Simulation summary

r2SCAN predicts that Ir4In3GeB2 in C2 has a mean atomic volume of 15.5 Å³ per atom.
r2SCAN predicts that LiCu2P in P-3m1 has a mean atomic volume of 12.9 Å³ per atom.
r2SCAN predicts that Sr2MgH6 in P-3m1 has a mean atomic volume of 12.1 Å³ per atom.
r2SCAN gives CeMn2Ge2 in I4/mmm a mean atomic volume of 19.0 Å³ per atom.
r2SCAN predicts that RbLiZnO2 in C2/c has a mean atomic volume of 13.5 Å³ per atom.
r2SCAN gives Co2TlP2 in I4/mmm a mean atomic volume of 17.6 Å³ per atom.
r2SCAN gives LaOsGe2 in P21/m a mean atomic volume of 20.9 Å³ per atom.
r2SCAN gives RbAlO2 in Fd-3m a mean atomic volume of 16.1 Å³ per atom. Experimentally, it has a volume of 15.47 Å³/atom (diffraction).
r2SCAN+rVV10 predicts that AcSBr in Pbca has a mean atomic volume of 32.1 Å³ per atom.
PBEsol predicts that Ca2H2S3 in R-3m has a mean atomic volume of 19.4 Å³ per atom.
PBE predicts that Y5Pb3 in P63/mcm has a mean atomic volume of 29.7 Å³ per atom.
r2SCAN+rVV10 gives K4AgBr5 in R-3m a mean atomic volume of 32.1 Å³ per atom.